At the DFT (r2SCAN) level, Ag3In (space group P63/mmc) shows a volume of 18.3 Å³/atom. In experiments on Ag3In (Pm-3m), the volume is 17.79 Å³/atom (diffraction).
At the DFT (r2SCAN) level, Sc5SnZn2 (space group I4/mcm) shows a real part of the dielectric constant at a wavelength of 633 nm of -1.9 and an imaginary part of the relative permittivity at 633 nm of 9.6.
At the DFT (r2SCAN) level, Mn3S4 (space group P-1) shows an elastic tensor component C45 of -2.6 GPa, an elastic tensor component C46 of 5.2 GPa and an elastic tensor component C56 of -1.5 GPa.
According to DFT (r2SCAN), B3H12Pm (space group Fm-3c) has an energy separation between the two highest valence bands of 0.00 eV.
At the r2SCAN+rVV10 level, CmAs (space group Fm-3m) shows a ΔH_f of -1.62 eV/atom.
At the hybrid DFT (HSE06) level, IK4O6 (space group R-3c) shows a calculated electronic band gap of 0.76 eV.
According to r2SCAN shifted to the HSE06 gap, SrDySi4N7 (space group P63mc) has a long-wavelength index of refraction of 2.12, a high-frequency dielectric constant of 4.48, an optical constant n at 589 nm of 2.16, a Δn (long-wavelength limit) of 0.010, a birefringence Δn at 589 nm of 0.013 and a constringence of 35.
According to r2SCAN + spin-orbit coupling, BaCuAsS3 (space group Pbam) has a hole-band spin splitting of 0.00 meV, an α (VB spin splitting) of 0.00 eV Å, a spin-orbit-induced spin splitting in the conduction band of 0.00 meV and a spin-splitting strength α in the conduction band of 0.00 eV Å.
According to DFT (r2SCAN), Ca6Mg5Ag (space group Cmmm) has a hyperbolic spectral bandwidth Δ(ħω) of 0.00 eV and an average interband ε₂ between 800 and 2500 nm of 9.5.
At the DFT (r2SCAN) level, MgSc4S5 (space group I4/m) shows a size of the Sc NMR quadrupolar coupling C_Q of 0.893 MHz and a maximum scandium nuclear quadrupole resonance (NQR) frequency of 0.183 MHz.
At the r2SCAN+rVV10 level, EuGeSe4Sr (space group Ama2) shows a Ge–Se nearest-neighbor distance of 2.37 Å, a Eu–Se nearest-neighbor distance of 2.94 Å and a Sr–Se nearest-neighbor distance of 3.03 Å.
According to r2SCAN+U, Cs4CuK2O8Si2 (space group P42/mnm) has a copper site moment of 0.62 μB.
At the DFT (r2SCAN) level, Cs2CmF6 (space group P-3m1) shows a volume of 20.6 Å³/atom.
According to DFT (r2SCAN), Pt4Si4Sr (space group I422) has an interband imaginary permittivity ε″ at 3 eV of 19 and an interband imaginary permittivity ε″ at 5 eV of 8.2.
According to r2SCAN+U, Sr2VWO6 (space group C2/m) has an elastic tensor component C44 of 70.9 GPa, an elastic tensor component C55 of 78.0 GPa, an elastic tensor component C66 of 60.6 GPa, an elastic tensor component C15 of 2.2 GPa, an elastic tensor component C25 of -5.1 GPa and an elastic tensor component C35 of 0.5 GPa.
According to r2SCAN+U, FMn2O3 (space group C2) has a volume of 10.1 Å³/atom.
According to DFT (r2SCAN), Al4La3Zn4 (space group Immm) has an elastic tensor component C11 of 91.1 GPa, an elastic tensor component C12 of 41.5 GPa, an elastic tensor component C13 of 57.2 GPa, an elastic tensor component C22 of 134 GPa, an elastic tensor component C23 of 40.0 GPa and an elastic tensor component C33 of 124 GPa.
At the r2SCAN+rVV10 level, O3SnZr (space group R-3) shows a m_h* (ab plane) of 0.53 m_e and a hole mass parallel to the c-axis of 0.83 m_e.
According to DFT (r2SCAN), CoRh4Zn2Ge (space group P4/mmm) has a theoretical density of 10.6 g/cm³.
At the DFT (r2SCAN) level, CuRhY (space group Cmcm) shows a mean Bader charge on yttrium atoms of 1.63 e, a mean Bader charge on rhodium atoms of -1.33 e and a mean Bader charge on copper atoms of -0.30 e.
At the r2SCAN+rVV10 level, Br4GaRb (space group Pnma) shows an avg. Bader vol. (Rb) of 31.0 Å^3, an avg. Bader vol. (Ga) of 12.3 Å^3 and an avg. Bader vol. (Br) of 41.4 Å^3.
According to DFT (r2SCAN), AgHf2Mg (space group P4mm) has a Mg–Ag nearest-neighbor distance of 2.84 Å, a Hf–Ag nearest-neighbor distance of 3.00 Å and a closest Hf–Hf contact distance of 3.05 Å.
At the DFT (r2SCAN) level, Bi2DyNa3S6 (space group C2/m) shows an energy separation between the two highest valence bands of 0.41 eV.
According to DFT (r2SCAN), AsP3Sc8Te3 (space group R-3m) has an interband imaginary permittivity ε″ at 3 eV of 12 and an interband imaginary permittivity ε″ at 5 eV of 8.4.
According to DFT (r2SCAN), AsRuTe (space group P21/c) has a volume of 19.9 Å³/atom.
At the DFT (r2SCAN) level, Ag5VS4Br2 (space group Amm2) shows an avg. Bader vol. (Ag) of 20.4 Å^3, an avg. Bader vol. (V) of 10.0 Å^3, an avg. Bader vol. (S) of 24.9 Å^3 and an avg. Bader vol. (Br) of 30.1 Å^3.
According to DFT (r2SCAN), CuFeSb (space group C2/m) has a DOS at E_F with SOC of 0.44 per eV per atom.
According to r2SCAN+U, Ca2NpO6Rb2 (space group C2/m) has a μ_0M_s of 0.058 T.
According to DFT (r2SCAN), Ca2LaMg (space group I4/mmm) has a logarithmic volume derivative of the magnetic moment of 0.68 and a bulk modulus of elasticity of 23.7 GPa.
According to DFT (r2SCAN), Al3Au5 (space group P4/mmm) has a volume of 16.4 Å³/atom.
At the r2SCAN+rVV10 level, SrSnSe3 (space group Pnma) shows an energy above the convex hull of 2 meV/atom, an E_coh of 3.92 eV/atom, a theoretical density of 5.70 g/cm³ and a formation enthalpy with spin-orbit coupling of -1.216 eV/atom.
At the DFT (r2SCAN) level, SbTmZr (space group I4/mmm) shows a DOS at the Fermi level of 0.93 per eV per atom.